{"compound": "δ-MoN", "space_group": "P63mc", "method": "vdW-DF-cx", "shear modulus (isotropic average) [GPa]": 226, "polycrystalline elastic modulus E [GPa]": 562, "effective isotropic Poisson ratio": 0.241, "C11 [GPa]": 573, "C12 [GPa]": 206, "C13 [GPa]": 242, "observed": "shear modulus 190 GPa (ultrasonic sound velocities)"}
{"compound": "hcp Y", "method": "r2SCAN meta-GGA", "shear modulus (isotropic average) [GPa]": 28.5, "polycrystalline elastic modulus E [GPa]": 69.5, "effective isotropic Poisson ratio": 0.221, "C11 [GPa]": 82.8, "C12 [GPa]": 28.9, "C13 [GPa]": 17.0, "observed": "shear modulus 25.5 GPa (α), Young's modulus 66 GPa, Poisson's ratio 0.243 (298 K), C11 77.9 GPa (295 K, measured values compiled by Hearmon), C12 28.5 GPa (hcp, single crystal, 350 K), C13 21 GPa"}